Computed values

dolomite-type CaSn(BO3)2 / HSE06 hybrid DFT / theoretical least direct gap 6.24 eV
tetragonal Mg5Ag9 (space group P4/mmm) / r2SCAN meta-GGA / theoretical band gap 0.00 eV
Mg45Cd3N32 (space group R3) / HSEsol / theoretical band gap with spin-orbit coupling 2.43 eV / density 3.19 g/cm³ / energy above competing phases 35 meV/atom
wurtzite CuI (space group P63mc) / HSE06 hybrid DFT / formation energy -0.38 eV per atom; vs expt.: CuI (F-43m): formation enthalpy = -67.77 kJ/mol (powder, 298.15 K, assessed thermochemical data)
orthorhombic silver tetrachloroaluminate (021) surface (space group Cmmm) / r2SCAN meta-GGA / surface energy 0.14 J/m²
triclinic AgAu7(SeO3)8 (space group P-1) / optB86b-vdW / magnetic moment 0.00 μB per atom
hexagonal Ba3Pt4Au11 (11-20) surface (space group P-62m) / r2SCAN meta-GGA / surface energy 1.01 J/m²
orthorhombic Pd2Sn / r2SCAN meta-GGA / magnetic moment 0.00 μB per atom
tetragonal CuMg4V3O12 (space group I-42d) / r2SCAN meta-GGA / formation energy -2.63 eV per atom
Y3Ni2RhSb3 (space group Imm2), (110) surface, no spin / r2SCAN meta-GGA / surface energy 1.29 J/m²
RaBON (space group R3c) / HSE06 hybrid DFT / theoretical band gap 3.51 eV
orthorhombic Zr3Ni (space group Cmcm) / r2SCAN meta-GGA / bulk modulus 105 GPa